First-principles data

Calculations on Y2Zn in I4/mcm with DFT (PBEsol) yield a formation energy of -0.16 eV atom⁻¹.

Calculations on platinum telluride (Pt3Te2) in R32, No. 155 with HISS yield a theoretical band gap of 0.00 eV.

With DFT (PBEsol), we obtain for InAl3P3As in Pmm2 (at 1.5 GPa) a volume per atom of 21.8 A^3/atom.

Calculations on CsHO in Cmc21, No. 36 (+3% biaxial strain in the (001) plane, other dimensions held) with hybrid DFT (HSE06) (remark: doubtful: the cell isn't fully relaxed) yield a theoretical band gap of 5.01 eV.

Calculations on LuAl in Pm-3m (-0.8% uniaxial strain along [001]) with DFT (PBEsol) yield a volume per atom of 20.8 A^3/atom.

With DFT (r2SCAN), we obtain for PbZnPAs in R3m, No. 160 a volume per atom of 25.2 A^3/atom.

With optB86b-vdW, we obtain for MnCo in Pmma a volume per atom of 10.1 A^3/atom.

Calculations on aluminum phosphide (AlP) in P42/mnm, No. 136 with r²SCANh yield a theoretical band gap of 2.65 eV. Measurements on AlP (F-43m) find a band gap of 2.45 eV (300 K).

Calculations on Ba2ZnIn intermetallic in P4/mmm, No. 123 with LAK yield a mean density of states in a window of roughly ±0.2 eV centred on EF of 0.735 states/eV per atom and an avg. Fermi velocity vF of 3.761 10⁵ m/s.

With DFT (PBEsol), we obtain for zincblende MgTe a theoretical band gap of 2.35 eV. When MgTe (F-43m) is measured, the band gap is 3.4 eV (zincblende, direct, low temperature).

With MACE-MPA-0 (machine-learned potential), we obtain for Hf2TiNi in P4mm a formation energy of -0.18 eV atom⁻¹.

Calculations on InB4NAs4 in R3m, No. 160 (+2.4% biaxial strain in the (10-10) plane) with PBE0 yield a volume per atom of 14.6 A^3/atom.

Calculations on Cs3KPb4O6 in R3 with hybrid DFT (HSE06) yield a volume per atom of 26.5 A^3/atom.

Calculations on ordered GaTe0.25Se0.5S0.25 in Pm, No. 6 with HSE06+D3(BJ) yield a min. optical phonon freq. at Γ (imag. as negative) of 57.35 cm⁻¹.

Calculations on calcium tantalum oxide (CaTaO3) in R3c, No. 161 with DFT (r2SCAN) yield a formation energy of -3.06 eV atom⁻¹.

Calculations on silver gold zinc chloride (AgAuZnCl4) in I-4, No. 82 with PET-OMAD-S (machine-learned potential) yield a maximum phonon frequency at Γ (simulation cell) of 278.7 cm⁻¹.

Calculations on magnesium zirconium nitride (MgZr3N) in Pmmm, No. 47 (at 8 GPa) with DFT (r2SCAN) yield a lattice parameter a of 3.251 angstrom, a b lattice parameter of 4.354 angstrom, a lattice parameter c of 6.309 angstrom, a ρ of 5.802 g/cc, an average nearest-neighbor distance of 2.391 angstrom and a distance from zirconium to the closest atom in its first coordination shell of 2.177 angstrom.

Calculations on BaS2O6 in R3 with r²SCAN+D3(BJ) yield a min. optical phonon freq. at Γ (imag. as negative) of 64.97 cm⁻¹.

Calculations on CoFeMn2Ba2P4 in C222, No. 21 (at 9 GPa) with hybrid DFT (HSE06) (remark: without LO-TO splitting) yield a highest-frequency Γ mode without LO–TO splitting of 479 cm⁻¹.

With r²SCAN+SOC, we obtain for Ag2BeSiS4 in I-4, No. 82 a hole effective mass (harmonic mean over directions) of 0.956 m0.

With rMS-RPBEl, we obtain for ordered In0.25Al0.75Sb0.5P0.5 in P3m1, No. 156 a formation energy of -0.26 eV atom⁻¹.

With DFT (PBEsol), we obtain for HgNa2SiS2Se2 in Fmm2, No. 42 (remark: doubtful) a mean electronic dielectric constant ε∞ of 5.622 and a polarization-averaged long-wavelength refractive index of 2.371.

Calculations on CoNi3V2Si6 in Fmm2 with MVS yield a mean density of states in a window of roughly ±0.4 eV centred on EF of 0.515 states/eV per atom.

Calculations on HfRuCoGa intermetallic in F-43m, No. 216 with DFT (r2SCAN) yield a volume per atom of 14.3 A^3/atom.

Calculations on Si3C in R-3m, No. 166 with DFT (PBEsol) yield a min. optical phonon freq. at Γ (imag. as negative) of 63.16 cm⁻¹.

Calculations on TaW5 intermetallic in Cmmm, No. 65 (-3.6% uniaxial strain along [001], other dimensions held) with DFT (r2SCAN) (remark: without LO-TO splitting) yield a highest-frequency Γ mode without LO–TO splitting of 246 cm⁻¹.

With r²SCAN+D4, we obtain for GaAlP2 in Pmm2 a volume per atom of 20.2 A^3/atom.

Calculations on niobium titanium germanide (NbTiGe2) in P2/m, No. 10 with hybrid DFT (HSE06) (remark: without LO-TO splitting) yield a highest-frequency Γ mode without LO–TO splitting of 304 cm⁻¹.

With DFT (PBEsol), we obtain for strontium uranium oxide (SrUO4) in R-3m, No. 166 a total (electronic + ionic) dielectric constant of 20.4.

Calculations on Bi2Se2Te in C2/m, No. 12 with r²SCAN0+SOC yield a theoretical band gap of 0.90 eV. As measured, Bi2Se2Te (alloy, R-3m) has a band gap of 0.25 eV (ARPES at 10-80 K).

Calculations on Sr2CuPdAl6 in Amm2 with DFT (r2SCAN) yield a formation energy of -0.44 eV atom⁻¹.

Calculations on neodymium iron silicide (NdFeSi3) in Fmm2, No. 42 with DFT (r2SCAN) yield a mean density of states in a window of roughly ±0.4 eV centred on EF of 0.553 states/eV per atom, a near-EF spin polarization of 14.80 % and a largest local spin magnetic moment μ_spin of 3.061 μB.